Simulation summary

compound, space group, case, functional, remark, volume per atom [Å³/atom], lab value
rock-salt CoO, -, -, LAK, not the ground state, 10, volume = 9.65 Å³/atom (diffraction)
ordered YSc0.5In0.5N2, "Cm, No. 8", -0.75% [100] uniaxial strain, PET-OMAD-S (machine-learned potential), -, 13, -